Calculations on CaZnOS (P3m1) with evGW@r2SCAN yield a calculated band-gap energy of 4.84 eV. In the lab, CaZnOS (P63mc) shows a band gap of 4.27 eV (powder, diffuse reflectance).
Calculations on rhombohedral NaAg2ScCl6 (R-3) with DFT (LDA) yield a calculated band-gap energy of 2.70 eV.
Calculations on Ag6Si (C2/m) with SG4 yield a calculated band-gap energy of 0.00 eV.
Calculations on monoclinic LiAuAs2 (C2/m) (on the lattice of LiAuP2) with TASK yield a calculated band-gap energy of 0.65 eV.
With DFT (LDA), we obtain for tetragonal SrZn2 (P4/nmm) (on the lattice of SrAl2) a calculated band-gap energy of 0.00 eV.
Calculations on cubic Ca4Po3Te (Pm-3m) (+3.6% biaxial strain in the (001) plane) with AK13 yield a calculated band-gap energy of 2.80 eV.
Calculations on MgWSe4 (C2/c) with GW (G₀W₀@HSE06) yield a calculated band-gap energy of 0.88 eV.
Calculations on tetragonal Al3NAs2 (I-4m2) (+4.5% biaxial strain in the (001) plane, other dimensions held) with DFT-PBEsol yield a calculated band-gap energy of 0.38 eV.
Calculations on Pb3HgS2Se2 (R3m) with DFT-HSE06 yield a calculated band-gap energy of 1.18 eV.
With DFT-HSE06, we obtain for monoclinic MgHg2S3 (Cc) (+1.2% uniaxial strain along [010]) a calculated band-gap energy of 1.58 eV.
With HSEsol, we obtain for tetragonal KAg2PS4 (I-42m) a calculated band-gap energy of 2.36 eV. Experiment gives it a band gap of 2.92 eV (powder, optical absorption edge).
Calculations on Zr3N2 (R-3m) with HSEsol yield a calculated band-gap energy of 0.00 eV.